First-principles data

## YNi4As2 in P42/mnm
DFT (r2SCAN) results
net magnetization: 0.0 μB per atom

## monoclinic FeSn2SbO8 in P2
r²SCAN+U results
net magnetization: 0.0 μB per atom

## rhombohedral BaY2ReIrH12 in R3m
DFT (r2SCAN) results
G: 20 GPa
E-modulus: 55 GPa

## tetragonal BeSiB2As4 in I-4
DFT (r2SCAN) results
high-frequency dielectric constant ε∞ (r2SCAN): 10.10

## cubic LaRu3C in Pm-3m
r²SCAN+rVV10 results
G: 113 GPa
E-modulus: 288 GPa

## Y2GeO5 in Pnma
DFT (r2SCAN) results
V/N: 13 A^3/atom
experiment: Y2GeO5 (C2/c): volume = 14.09 Å³/atom (300 K, diffraction)

## orthorhombic TiNb2C3 in Immm
DFT (r2SCAN) results
incompressibility: 297 GPa

## CsCdAuTe2 in Cccm
r²SCANh results
ε∞: 5.42
min. optical phonon freq. (Γ point): 21 cm^-1
max. Gamma-point phonon frequency (incl. LO/TO splitting): 196 cm^-1

## triclinic BaBi2O4 in P-1
r²SCAN+rVV10 results
net magnetization: 0.0 μB per atom

## AgTaO3 in R-3c, gap: HSE06, wavelength: 193, period: 100, width: 30, height: 150
an index that was given by hand results
remark: with an index that was given by hand
ER of the wire-grid polarizer (WGP) at 193 nm: 55.0 dB
transmission of the wire grid at 193 nm: 28 %
n (film, λ = 193 nm): 2.22
extinction coefficient k of the film at 193 nm: 1.15

## trigonal Na2Sr2N in P-3m1
r²SCAN+rVV10 results
G: 7 GPa
E-modulus: 18 GPa

## ullmannite-type PdSbTe
r²SCAN+rVV10 results
G: 37 GPa
E-modulus: 99 GPa

## ZrNb4 in C2/m
DFT (r2SCAN) results
net magnetization: 0.0 μB per atom

## ZrRuRhAl in F-43m, gap: HSE06, wavelength: 365, period: 100, width: 28, height: 150
Meep, on r²SCAN results
ER of the wire-grid polarizer (WGP) at 365 nm: 59.8 dB
transmission of the wire grid at 365 nm: 63 %

## orthorhombic TiOF in Pmn2_1
DFT (r2SCAN) results
remark: the magnetic order is undecided
net magnetization: 0.3 μB per atom

## monoclinic LiAgCdSnSe4 in Pc
DFT (r2SCAN) results
density ρ: 5.05 g/cc
energy relative to the most stable decomposition products: -6 meV per atom
cohesive energy (E_coh): 3.04 eV/atom